Calculated properties

ScAlN$_{2}$ (P3m1), (0001) plane strained biaxially by +3% by DFT (r2SCAN) -> V/N 13 Å³/atom
RuCo$_{2}$PtSi$_{4}$ (R$\bar{3}$m) by SevenNet-0 (machine-learned potential) (remark: doubtful: it relaxed to a cell whose proportions differ from the given one's by over 8%) -> V/N 12 Å³/atom
NaLiNb$_{2}$O$_{6}$ (R3), (11$\bar{2}$0) plane strained biaxially by +0.75% by MACE-MPA-0 (machine-learned potential) -> V/N 12 Å³/atom
HfGe$_{3}$ (I4/mmm) by MACE-MPA-0 (machine-learned potential) -> V/N 19 Å³/atom
cubic SrRuO3 (Pm-3m) by DFT (PBEsol) -> V/N 12 Å³/atom [expt.: SrRuO3 (Pnma): volume 12.08 Å³/atom (diffraction)]
GeSi$_{7}$ (R3m), uniaxial [0001] strain of +3% by DFT (PBEsol) -> V/N 21 Å³/atom
HfOsSi (P$\bar{6}$2m) by PET-OMAD-S (machine-learned potential) -> V/N 15 Å³/atom
Fe$_{5}$Co$_{3}$B$_{4}$ (Cm), (010) plane strained biaxially by -1.6% by DFT (LDA) -> V/N 8 Å³/atom
Te$_{2}$SeO$_{9}$ (P$\bar{3}$m1), at a pressure of 4 GPa by DFT (PBE) -> V/N 13 Å³/atom
HfZrN$_{2}$ (Pmmn), (001) plane strained biaxially by -1% by DFT (PBEsol) -> V/N 11 Å³/atom
NbTaP$_{2}$ (P$\bar{6}$m2), uniaxial [1$\bar{1}$00] strain of -1% by DFT (PBE) -> V/N 16 Å³/atom
Al2InGa3N3Sb3 (P31m) by DFT (PBEsol) -> V/N 20 Å³/atom
YAlO$_{3}$ (R$\bar{3}$c) by optB88-vdW -> V/N 10 Å³/atom [expt.: YAlO3 (P63/mmc): volume 12.34 Å³/atom (diffraction)]
ZrHfO4 (P-4m2) by rev-vdW-DF2 -> V/N 11 Å³/atom
Ti$_{3}$Co$_{3}$Ge$_{2}$Si (P$\bar{6}$) by DFT (PBEsol) -> V/N 13 Å³/atom
Fe$_{2}$CoPd$_{2}$ (I4mm) by DFT (PBEsol) -> V/N 13 Å³/atom